Calculated properties

We ran DFT-PBEsol on CsRbPt3S4 [Fmm2] and found that its volume is 25.7 Å³/atom.
We ran PET-OMAD-S (machine-learned potential) on TiTaNbAl₉ [Cm, #8] and found that its volume is 15.6 Å³/atom.
We ran DFT-PBE on ordered Hf₀.₂₅Ti₀.₇₅N [C2/m, #12] and found that its volume is 10.2 Å³/atom.
Experimentally, Sn (I41/amd) has a volume of 27.05 Å³/atom (diffraction). When fcc Sn is calculated with DFT-r2SCAN, the volume is 27.4 Å³/atom.
We ran PET-OMAD-S (machine-learned potential) on CsRbTeBr₆ [F-43m, #216] and found that its volume is 34.9 Å³/atom.
We ran GFN1-xTB (tight binding) on SnC₃Si₁₂ [I-4m2, #119] and found that its volume is 18.0 Å³/atom.
When Hg₂PBr [R3m, #160] is calculated with DFT (LDA), the volume is 28.1 Å³/atom.
When Al₂GaAs₃ [Imm2, #44] is calculated with DFT-r2SCAN, the volume is 22.8 Å³/atom.
We ran DFT-PBE on TaWN₂ [P3m1, #156] and found that its volume is 12.6 Å³/atom.
We ran DFT-PBEsol on ordered Mg₀.₄Cd₀.₂Zn₀.₄S [R3m, #160] and found that its volume is 21.6 Å³/atom.
We ran DFT-PBEsol on Au₂PdIn [P4/mmm, #123] and found that its volume is 17.0 Å³/atom.
When ZrPdNi₂Si₄ [Pm, #6] is calculated with DFT-PBEsol, the volume is 14.0 Å³/atom.
In the lab, SrCO3 (Pnma) shows a volume of 12.76 Å³/atom (diffraction). We ran DFT-PBEsol on strontianite (SrCO₃) and found that its volume is 12.8 Å³/atom.
When Sc2Ge2S5 [P-3m1] is calculated with rev-vdW-DF2, the volume is 20.7 Å³/atom.
We ran DFT-PBEsol on Na2TaNbS6 [R3] and found that its volume is 22.1 Å³/atom.
Experimentally, Co (P63/mmc) has a volume of 11.08 Å³/atom (diffraction). We ran DFT-PBE on alpha-Co and found that its volume is 10.9 Å³/atom.